crystal & space group & system & functional & remark & result & experimental value \\
\hline
SnGeSi2O8 & #35 & - & DFT (PBEsol) & - & compression modulus 246 GPa & - \\
In3Ag5 & #6 & - & DFT (PBEsol) & - & average In-site bond length (12 nearest neighbors) 3.045 Å & - \\
TiMoSTe3 & #156 & -2.25% uniaxial strain along [0001] & rev-vdW-DF2 & - & average transverse strain 0.239 % & - \\
RbNaO8Br2 & #160 & on the lattice of RbNaO8Cl2 & PBE0@PBE & - & calculated electronic band gap 5.13 eV & - \\
SmMn2Si2 & #139 & - & DFT (PBEsol) & - & calculated electronic band gap 0.00 eV & - \\
RhCo3 & Cmmm & +1.6% biaxial strain in the (010) plane, other dimensions held & revPBE & - & calculated electronic band gap 0.00 eV & - \\
TaSi4Ge5 & I-4m2 & - & GFN1-xTB (tight binding) & - & lowest ω_opt(Γ) (< 0 if imaginary) 22.22 cm-1 & - \\
Sn2Cd2Se3Te & #47 & +0.75% biaxial strain in the (001) plane & PET-OMAD-S (machine-learned potential) & - & cell volume per atom 25.6 Å3/atom & - \\
AgBi2 & P6/mmm & - & SevenNet-l3i5 (machine-learned potential) & - & enthalpy of formation 0.18 eV/atom & - \\
MnFe2Ni9 & #164 & -0.75% uniaxial strain along [1-100] & SevenNet-0 (machine-learned potential) & - & cell volume per atom 11.1 Å3/atom & - \\
NaCaAsO4 & #62 & on the lattice of NaMnAsO4 & HSEsol & - & calculated smallest direct gap 5.686 eV & - \\
MgCu2O3 & #44 & - & DFT (PBE) & - & near-Fermi-level density of states (DOS, window half-width ≈ 0.2 eV) 0.794 states/eV per atom; maximum local spin moment 0.530 Bohr magnetons & MgCu2O3 (Pmmn): ordered moment 0.32 μB (for Cu) \\
In2SeS & P-3m1 & - & PBE+D3(BJ) & - & cell volume per atom 27.9 Å3/atom & - \\
BaSnNb2O6 & #123 & - & MACE-MPA-0 (machine-learned potential) & - & lowest ω_opt(Γ) (< 0 if imaginary) -36.50 cm-1 & - \\
Ni3Sn2Bi2 & #8 & - & DFT (PBE) & - & minimum first-shell distance around Ni 2.556 Å; longest center-to-vertex distance in the Ni coordination polyhedron 3.191 Å & - \\
MoAg & Cmmm & - & DFT-LDA & - & near-Fermi-level density of states (DOS, window half-width ≈ 0.2 eV) 0.671 states/eV per atom; Fermi velocity averaged over the Fermi surface 5.654 10⁵ m/s & - \\
ScBiO3 & #221 & - & MACE-MPA-0 (machine-learned potential) & - & cell volume per atom 13.6 Å3/atom & ScBiO3 (C2): volume 13.73 Å³/atom (diffraction) \\
ErTiC4 & #47 & - & r2SCAN meta-GGA & - & total magnetic moment per atom 0.45 μ_B/atom & - \\
Ga3AlAs4 & #6 & +1% biaxial strain in the (001) plane & GFN1-xTB (tight binding) & - & cell volume per atom 23.8 Å3/atom & - \\
KNaCoO2 & #66 & - & PBE+U & - & total magnetic moment per atom 0.00 μ_B/atom & - \\
WTiMoS6 & - & two-dimensional (2D) nanosheet, -1% uniaxial strain in its plane, at right angles to a shortest lattice vector & DFT (PBE) & - & calculated electronic band gap 0.36 eV & - \\
AlGa2N3 & P3m1 & - & DFT-LDA & - & polycrystalline shear modulus in the Voigt-Reuss-Hill approximation 116.6 GPa; Hill-averaged Young's modulus 294.2 GPa; c11 376.9 GPa; c12 140.4 GPa; c13 103.9 GPa & - \\
HfZr2NbS8 & #25 & - & DFT (PBE) & - & cell volume per atom 20.3 Å3/atom & - \\
LiZrNbAg & #25 & +2% biaxial strain in the (100) plane, other dimensions held & optB88-vdW & - & calculated electronic band gap 0.00 eV & - \\
PtSTe & #8 & - & DFT (PBEsol) & - & D_calc 9.200 g cm⁻³; average nearest-neighbour interatomic distance 2.491 Å; length of lattice vector a 18.80 Å; lattice parameter b 3.815 Å; c 5.364 Å; lattice angle β of the conventional cell 93.10 deg & - \\
Sr2HfTiO6 & #123 & +2% biaxial strain in the (001) plane, other dimensions held & DFT (PBEsol) & - & average nearest-neighbour interatomic distance 2.166 Å; minimum first-shell distance around O 1.983 Å; longest center-to-vertex distance in the O coordination polyhedron 2.085 Å & - \\
CuSnO2 & #99 & +3% uniaxial strain along [100] & PBE+D3(BJ) & - & near-Fermi-level density of states (DOS, window half-width ≈ 0.2 eV) 0.478 states/eV per atom; Fermi velocity averaged over the Fermi surface 3.173 10⁵ m/s; axial stress under uniaxial loading (tensile positive) 3.097 GPa & - \\
Na5Fe2Cr5O12 & C2 & - & PBE+U & - & maximum local spin moment 3.720 Bohr magnetons & - \\
TaNbO5 & #10 & -1.5% biaxial strain in the (100) plane, other dimensions held & DFT (PBEsol) & doubtful & harmonic mean of the directional hole effective masses 4.707 m₀ & - \\
NbMoS2Se2 & #6 & - & DFT-LDA & - & near-Fermi-level density of states (DOS, window half-width ≈ 0.2 eV) 0.581 states/eV per atom & - \\
Pt2NiCuAl12 & #156 & at 20 GPa & DFT (PBEsol) & - & near-Fermi-level density of states (DOS, window half-width ≈ 0.4 eV) 0.288 states/eV per atom & - \\
Ba3BPO3 & #194 & +2% biaxial strain in the (0001) plane, other dimensions held & r2SCAN meta-GGA & - & total energy per atom referenced to zero strain 8.151 meV per atom; average in-plane stress (tensile positive) 2.774 GPa & - \\